According to vdW-DF3-opt2, spinel CdCr2O4 in Fd-3m has a spin moment at the Cr site of 2.36 μ_B. At the r2SCANh level, tetragonal LuNi2B2C in #139 shows an a-axis lattice constant of 3.446 Å and a unit-cell edge length c of 10.452 Å. Experimentally, LuNi2B2C (I4/mmm) has a = 3.464, c = 10.631 Å (diffraction). At the rev-vdW-DF2 level, alpha-FeP4 in P21/c shows a calculated energy band gap of 0.89 eV. Measurements on FeP4 (P21/c) find a band gap of 0.32 eV (monoclinic, 300 K, thermal gap, twice the resistivity activation energy, resistivity vs temperature). According to HSEsol, TlAgSe2 in P-31m has a formation enthalpy of 0.13 eV per atom. According to HSE06+D3, cotunnite-type SnCl2 has an a-axis lattice constant of 7.735 Å, a b-axis length of 4.331 Å and a unit-cell edge length c of 9.193 Å. Measurements on SnCl2 (Pnma) find a = 7.793, b = 4.43, c = 9.207 Å (diffraction, on the paper's own axes). According to vdW-DF2, Heusler Ni2VSn has an atomic volume of 15.0 Å³/atom. Measurements on it find a volume of 13.74 Å³/atom (diffraction). According to DFT-LDA, orthorhombic TlHgCl3 in #62 has a formation enthalpy of -0.92 eV per atom. At the rev-vdW-DF2 level, Cr3Si-type V3Ge shows a G_iso of 45.1 GPa, an orientation-averaged Young's modulus of 126 GPa, an isotropic transverse contraction ratio of 0.391, an elastic tensor component C11 of 246 GPa, an elastic tensor component C12 of 165 GPa and an elastic tensor component C13 of 165 GPa. Measurements on V3Ge (Pm-3n) find a C11 of 296.6 GPa (single crystal, 300 K, ultrasonic pulse technique) and a C12 of 113.3 GPa (A15, single crystal, 77 K). According to r2SCAN+rVV10, Mg2Pb in Fm-3m has a G_iso of 33.4 GPa, an orientation-averaged Young's modulus of 79.7 GPa, an isotropic transverse contraction ratio of 0.193, an elastic tensor component C11 of 81.4 GPa, an elastic tensor component C12 of 24.2 GPa and an elastic tensor component C13 of 24.2 GPa. Experiment gives it a shear modulus of 28.4 GPa (Voigt average from measured stiffnesses), a Young's modulus of 68.2 GPa, a Poisson's ratio of 0.21, a C11 of 71.7 GPa and a C12 of 22.1 GPa. According to AM05, Bi2O2Se in I4/mmm has an a-axis lattice constant of 3.878 Å and a unit-cell edge length c of 12.189 Å. In the lab, it shows a = 3.88, c = 12.16 Å (tetragonal layered). At the DFT (PBEsol) level, tetragonal SrC2 in #139 shows an a-axis lattice constant of 4.052 Å and a unit-cell edge length c of 6.747 Å. In experiments on it, a = 4.11, c = 6.68 Å (tetragonal). At the vdW-DF2 level, ω-WB2 shows an a-axis lattice constant of 3.042 Å and a unit-cell edge length c of 14.388 Å. Experiment gives it a = 2.983, c = 13.879 Å (hexagonal).